SevenNet-l3i5+D3(BJ) (machine-learned potential) run on TiYSc2O6 (space group R32), at 15 GPa finished: volume = 11.1 Å3/atom
GGA-PBEsol run on tetragonal intermetallic TiGaAl (space group I41md, No. 109), +1% axial strain in the [001] direction finished: unit cell dimension a = 3.889 angstrom, cell length c = 24.36 angstrom, crystal density = 5.214 g cm⁻³, mean nearest-neighbor separation = 2.680 angstrom, minimum first-shell coordination distance d_min of Ti = 2.682 angstrom, maximum distance from Ti to its first-shell neighbors = 3.039 angstrom
PET-OMAD-S (machine-learned potential) run on hexagonal scandium indium carbide (Sc2InC) (space group P63/mmc, No. 194) finished: formation energy = -0.60 eV per atom
HSE run on trigonal yttrium scandium indium nitride (YScInN3) (space group P3m1, No. 156) finished: calculated E_g = 2.14 eV
r²SCAN run on rhombohedral Pb2SeTe (space group R-3m, No. 166), +0.5% isotropic strain within the (0001) plane finished: strain energy = 0.323 meV/atom, mean in-plane normal stress in the tension-positive convention = 0.338 GPa
GGA-PBEsol run on tetragonal strontium hafnium lead oxide (Sr2HfPbO6) (space group P4/mmm, No. 123) finished: calculated minimum direct band gap = 1.295 eV
GGA-PBEsol run on orthorhombic intermetallic MoNiCuAl (space group Pmmm, No. 47) finished: DOS near E_F (about ±0.2 eV) = 1.033 states/eV per atom, mean Fermi speed = 2.563 10⁵ m/s
r²SCAN run on beta-yttrium disilicate finished: volume = 13.0 Å3/atom; vs experimental value: volume 12.92 Å³/atom (280 K, diffraction)
GGA-PBEsol run on Cs2AgBiBr6 (space group P4/mmm), +4.5% uniaxial strain along [100] finished: strain energy = 8.567 meV/atom, stress along the uniaxial loading direction (positive for tension) = 1.716 GPa
r²SCAN run on Ta3WN4 (space group Imm2), +2% biaxial strain in the (010) plane finished: volume = 11.0 Å3/atom
PET-OMat-S (machine-learned potential) run on tetragonal europium palladium germanide (EuPd2Ge2) (space group P4/nmm, No. 129), +0.75% isotropic strain within the (110) plane finished: volume = 19.7 Å3/atom
GW (G₀W₀@PBE) run on orthorhombic CdMgSSe (space group Pmm2, No. 25), -3% isotropic strain within the (001) plane finished: calculated E_g = 2.75 eV
mBJ run on rhombohedral HgCa2B2O6 (space group R-3m, No. 166) finished: effective mass of electrons = 0.47 m_e
GGA-PBE run on rhombohedral gallium aluminum phosphide (GaAlP2) (space group R3m, No. 160), +3% isotropic strain within the (11-20) plane finished: lattice strain Δd/d_0 of the (11-20) planes = -1.427 %
PBE+U run on rhombohedral intermetallic Eu2Co12Ni3Cd2 (space group R-3m, No. 166) finished: formation energy = 0.13 eV per atom
GGA-PBEsol run on rhombohedral Mn2OSe (space group R-3m, No. 166) finished: volume = 13.2 Å3/atom